Benchmark for Sm (P63/mmc)

Lattice constant c. Measurements give 5.845 Å (β, hcp, phase stable above 734 C) and 5.876 Å (diffraction). Calculations give 6.124 Å with PBE.

Lattice constant a. Experiment gives 3.663 Å (β (hcp), high-temperature phase, above 734 C), 3.644 Å (diffraction) and 3.619 Å (β). Calculations give 3.815 Å with PBE.

Density. Experiment gives 7.352 g/cm³ (β, close-packed hexagonal, 723 K) and 7.353 g/cm³ (β, hcp, 723 K, phase stabilized by impurities). Calculations give 6.471 g/cm³ with PBE.

Volume. Measurements give 33.79 Å³/atom (diffraction). Calculations give 34.2 Å³/atom with CHGNet 0.3.0 (machine-learned potential), 39.25 Å³/atom with r2SCAN, 34.27 Å³/atom with PET-OMat-S (machine-learned potential), 38.59 Å³/atom with PBE and 34.33 Å³/atom with SevenNet-l3i5 (machine-learned potential).